Crystal  Space group  System  Theory  Remark  Result  measured
tetragonal SrMg₅N₂Sb₂  I4/mmm  -  PBEsol  -  Debye temperature from elastic constants 449.1 K  -
tetragonal LuScZnIn intermetallic  I4/mmm  biaxial ε∥ = +3%, (110) plane  r²SCAN  without LO-TO splitting  top zone-centre optical mode 206 cm⁻¹  -
tetragonal Cu₂Bi₂O₂SSe  P4mm  +2.4% strain along [001], no Poisson relaxation  HSE06+D3(BJ)  -  calculated direct band gap 1.614 eV; total energy per atom referenced to zero strain 3.350 meV/atom; uniaxial stress (+ tensile, − compressive) 2.789 GPa  unstrained BiCuOS0.5Se0.5 (alloy, P4/nmm): band gap 0.89 eV (infrared diffuse reflectance)
tetragonal NaLaVO₄ (sodium lanthanum vanadium oxide)  P4/nmm  -  PBEsol  not the ground state  bulk elastic modulus 123 GPa  -
trigonal Hf₃MoC₂Si₂  P3m1  -  r²SCAN  -  DOS within ~0.2 eV of EF 0.315 states/eV per atom  -
hexagonal YCu₃B₂ (yttrium copper boride)  P6/mmm  -  r2SCAN+SOC  -  cell volume per atom 12 Å3/atom  -
tetragonal CrSn₂ intermetallic  I4/mmm  -  SCAN  -  cell volume per atom 18 Å3/atom  CrSn2 (Fddd): volume 19.68 Å³/atom (diffraction)
cubic Ca₂CuGa intermetallic  Fm3̄m  -  PBEsol  -  cell volume per atom 22 Å3/atom  -
tetragonal Sr₂RhAuN (strontium rhodium gold nitride)  P4/mmm  -  r2SCAN+SOC  -  DOS within ~0.2 eV of EF 0.404 states/eV per atom  -
rhombohedral Y₂AsTe  R3̄m  constrained to the Sc₂AsTe lattice  PBEsol  -  lowest optical phonon frequency at Γ (imaginary shown as negative) 166.0 cm⁻¹  -
tetragonal CdTl₂Cl₂ (cadmium thallium chloride)  I4/mmm  -  PBEsol  without LO-TO splitting  top zone-centre optical mode 151 cm⁻¹  -
hexagonal Ti₂VAlC₂ (titanium vanadium aluminum carbide)  P6₃mc  -  PBEsol  without LO-TO splitting  top zone-centre optical mode 688 cm⁻¹  -